First-principles data

Task: estimate the HSE06@PBE result for a 2D form of monoclinic HgSnSe2 in Cm (1 ML).
Answer: theoretical smallest direct gap 2.218 eV

Q: What does PBE0@PBE give for the (11-20) surface of rhombohedral AlGaPSb in R3m (8.2 Å thick)?
A: The theoretical smallest direct gap is 2.388 eV.

Task: estimate the DFT (PBE) result for a 2D form of monoclinic Sn2HfS6 in C2/m (1 ML).
Answer: theoretical smallest direct gap 1.535 eV

Task: estimate the PBE0@PBE result for a 2D form of triclinic In3AlSe4 in P1 (2 monolayers).
Answer: theoretical smallest direct gap 3.074 eV

Q: What does DFT (PBEsol) give for the (11-20) surface of hexagonal vanadium nitride (VN) in P63mc (5.9 Å thick) (remark: doubtful: the gap is so narrow that the bands may be crossed or inverted)?
A: The theoretical smallest direct gap is 0.237 eV.

Q: What does HSEsol give for the (110) surface of tetragonal NiPtK4H4 in P4/mmm (8.5 Å thick)?
A: The theoretical smallest direct gap is 1.182 eV.

Q: What does DFT (PBE) give for the (11-20) surface of MgZnSe2 in P3m1 (8.3 Å film)?
A: The theoretical smallest direct gap is 2.355 eV.

In experiments on LiMgN (alloy, Fm-3m), the band gap is 3.2 eV (photoacoustic spectroscopy).
Q: What does DFT (PBEsol) give for tetragonal lithium magnesium nitride (LiMgN) in P42/mmc?
A: The theoretical smallest direct gap is 2.128 eV.

Task: estimate the PBE0@PBE result for the (11-20) surface of Sr2F3Cl in R3m (8.3 Å film).
Answer: theoretical smallest direct gap 7.144 eV

Task: estimate the r2SCAN+D3(BJ) result for a 2D form of monoclinic SnGeS2Se2 in Pm (1 ML).
Answer: theoretical smallest direct gap 0.766 eV

Task: estimate the rev-vdW-DF2 result for a 2D form of monoclinic aluminum monoselenide (AlSe) in C2/m (2 monolayers).
Answer: theoretical smallest direct gap 2.439 eV

Task: estimate the PBE0@PBE result for the (010) surface of monoclinic Al3GaAs3Sb in Cm (8.1 Å thick).
Answer: theoretical smallest direct gap 2.595 eV

Task: estimate the rVV10 result for rhombohedral SnSb2Te4 in R-3m (remark: doubtful: the gap is so narrow that the bands may be crossed or inverted).
Answer: theoretical smallest direct gap 0.067 eV

Q: What does PBE+D3 give for the (11-20) surface of trigonal CdMgSe2 in P3m1 (8.6 Å thick)?
A: The theoretical smallest direct gap is 2.060 eV.

Experimentally, bulk SiC (cubic, F-43m) has a smallest direct gap of 6.0 eV (300 K).
Task: estimate the HSE06@PBE result for a sheet of SiC in P-6m2 (1 layer).
Answer: theoretical smallest direct gap 3.465 eV

When bulk GeBiSbTe4 (trigonal, R-3m) is measured, the band gap is 0.2 eV.
Task: estimate the hybrid DFT (HSE06) result for a 2D form of rhombohedral GeBiSbTe4 in R3m (1 ML).
Answer: theoretical smallest direct gap 0.809 eV